Calculated properties

Task: estimate the PBE result for TiBiFe₂O₆ in R3, #146 (remark: not the ground state).
Answer: DOS within ~0.2 eV of E_F 0.565 states/eV per atom, spin polarization P close to the Fermi level -99.98 % and largest on-site spin moment 3.812 μ_B

Task: estimate the PBEsol result for a nanosheet of Ti₃SeS₅ (in the Hf₃SeS₅ lattice) (remark: doubtful).
Answer: VBM depth below vacuum 6.09 eV

Task: estimate the r2SCAN result for SnTi₃Se₈ in P4̄, #81 (remark: doubtful: it includes the strain energy of another functional's geometry).
Answer: ΔH_f -0.86 eV/atom

Q: What does TPSS give for SrAl₂TiO₆ in P4/mmm, #123 (in the SrAl₂ZrO₆ lattice)?
A: The electron band mass is 0.92 m0.

Task: estimate the PBEsol result for corundum-type In₂O₃ in R3̄c, #167 (+2.25% [112̄0] uniaxial strain).
Answer: average transverse strain -0.785 %

Q: What does PBE give for Zr₃Al₃C₅ in P6₃/mmc, #194?
A: The DOS within ~0.4 eV of E_F is 0.095 states/eV per atom.

Task: estimate the MACE-MPA-0 (machine-learned potential) result for HfTa₂NbN₄ in P2/m, #10 (remark: without LO-TO splitting).
Answer: ω_max(Γ) 504 cm-1

Task: estimate the PBEsol result for LaAlO₃ in P3m1, #156.
Answer: electron band mass 0.38 m0

Task: estimate the r2SCAN result for CeRu₂Si₂ in I4/mmm, #139.
Answer: lowest optical phonon frequency at Γ (imaginary shown as negative) 117.6 cm-1

Q: What does PBEsol give for wurtzite CdS in P63mc (remark: without LO-TO splitting)?
A: The ω_max(Γ) is 296 cm-1.
Experiment gives CdS (F-43m) a highest zone-centre phonon of 246 cm⁻¹ (film, 4.1 nm, 100 K, in situ resonant Raman).

Q: What does rigid-ion Morse (force field) give for ZrO₂ in P4₂/nmc, #137 (remark: doubtful)?
A: The isotropic aggregate V_P is 9.152 km/s, the polycrystalline transverse sound velocity is 5.111 km/s and the Θ_D (elastic) is 761.5 K.
Experimentally, ZrO2 (phase not stated) has a longitudinal speed of sound of 7020 m/s (ceramic, sample density 5.70 g/cm3) and a transverse speed of sound of 3660 m/s (ceramic, sample density 5.70 g/cm3).

Q: What does MACE-MPA-0 (machine-learned potential) give for LiHgB₂C₂ in P3̄m1, #164 (remark: doubtful: it relaxed to a cell whose proportions differ from the given one's by over 8%; without LO-TO splitting)?
A: The ω_max(Γ) is 735 cm-1.

Q: What does SevenNet-0 (machine-learned potential) give for LaYGa₂O₆ in P4/mmm, #123 (in the LaYAl₂O₆ lattice)?
A: The C44 is 81.72 GPa.

Q: What does PBE+D3 give for ZnSiN₂ in P3m1, #156 ((0001) plane strained biaxially by +2.4%)?
A: The theoretical minimum vertical band gap is 0.471 eV.

Q: What does r2SCAN+rVV10 give for Ta₂VN₃ in P6̄, #174 (remark: doubtful)?
A: The DOS within ~0.2 eV of E_F is 0.168 states/eV per atom.

Q: What does PET-OMat-S (machine-learned potential) give for Rb2SrPbBr6 in P21/c?
A: The ΔH_f is -1.78 eV/atom.

Q: What does PBEsol give for MoOS in Cmmm?
A: The theoretical band gap is 0.00 eV.

Q: What does PBEsol give for AgLi₃Se₂ in R3̄m, #166?
A: The electron band mass is 0.43 m0.

Q: What does PBE give for HfZrMo4 in F-43m (at 5 GPa)?
A: The volume is 17.8 Å³/atom.

Task: estimate the PBE result for Al₂CoNi in P4/mmm, #123.
Answer: theoretical band gap 0.00 eV

Q: What does PET-OMat-S (machine-learned potential) give for NbRuMo₂ in Fm3̄m, #225?
A: The isotropic aggregate V_P is 5.739 km/s, the polycrystalline transverse sound velocity is 2.851 km/s and the Θ_D (elastic) is 378.7 K.

Q: What does PBEsol give for GeSiO4 in F-43m?
A: The Poisson's ratio from the Hill-averaged bulk and shear moduli is 0.359, the isotropic aggregate V_P is 8.788 km/s, the polycrystalline transverse sound velocity is 4.125 km/s and the Θ_D (elastic) is 518.9 K.

Q: What does SevenNet-l3i5 (machine-learned potential) give for BaAg2ZrTe4 in Cmm2 (+2% uniaxial strain along [100])?
A: The lowest optical phonon frequency at Γ (imaginary shown as negative) is 25.30 cm-1.

Task: estimate the MACE-MPA-0 (machine-learned potential) result for BaSrHfSnO₆ in Pmmm, #47.
Answer: ΔH_f -2.93 eV/atom